| formula | symmetry | system | method | remark | result | observed |
|---|---|---|---|---|---|---|
| SnGa2Mn4Zr | I4/mmm, tetragonal | - | r²SCAN+rVV10 | - | net moment 1.6 μB/atom | - |
| HfFeCu2S4 | Pc, monoclinic | - | r2SCAN meta-GGA | - | net moment 0.0 μB/atom | - |
| Mn2CrHf2N5 | R-3m | - | r²SCAN+rVV10 | - | net moment 0.0 μB/atom | - |
| Zn2AcSi2 | I4/mmm, tetragonal | - | r²SCAN+rVV10 | - | energy of formation -0.4 eV/atom | - |
| Cs2BaCaSb2 | Pccm | - | r²SCAN+rVV10 | - | density 4.04 g/cm³; cohesive energy 2.92 eV/atom | - |
| vacancy-ordered double perovskite rubidium hexachlorostannate | Fm-3m, cubic | - | HSEsol | - | energy of formation -1.6 eV/atom | formation enthalpy -1529 kJ/mol (powder, 298 K, solution calorimetry) |
| PtCs2Te2 | Immm, orthorhombic | - | optB86b-vdW | - | density 6.36 g/cm³; energy above competing phases -51 meV/atom | - |
| K3HoP2O8 | P21/m, monoclinic | - | G0W0 with the Bethe-Salpeter equation (from r²SCAN) | 4f levels left out | calculated optical gap by G0W0 and the Bethe-Salpeter equation 7.68 eV; energy of the lowest direct exciton by G0W0 and the Bethe-Salpeter equation 7.74 eV; calculated binding energy of the exciton that the optical gap counts 0.88 eV | - |
| Cu2CsF7 | P4/mmm, tetragonal | transition: Néel | PBE+U linear response | - | Curie-Weiss temperature by linear response -938 K; magnon bandwidth by linear response 414 meV; magnon speed by linear response 156.2 km/s | - |
| CrS (chromium(II) sulfide) | P42/mmc, tetragonal | - | r²SCAN+rVV10 | - | net moment 0.0 μB/atom | - |
| Ti2CN | R-3m, rhombohedral | - | r2SCAN meta-GGA | - | net moment 0.0 μB/atom | - |
| NaOH (sodium hydroxide) | Imm2, orthorhombic | - | HSE06 hybrid DFT | - | calculated least direct gap 5.76 eV | - |
| MnBiBa2O6 | Fm-3m, cubic | - | r2SCAN meta-GGA | - | energy of formation -2.2 eV/atom | - |
| ScBr3 | C2/c | - | r²SCAN+rVV10 | - | net moment 0.0 μB/atom | - |
| Ga3P4H3 | R3m | - | r2SCAN meta-GGA | - | volume 17 Å³/atom | - |
| TlLi2PS4 | I-42m, tetragonal | - | r²SCAN+rVV10 | - | net moment 0.0 μB/atom | - |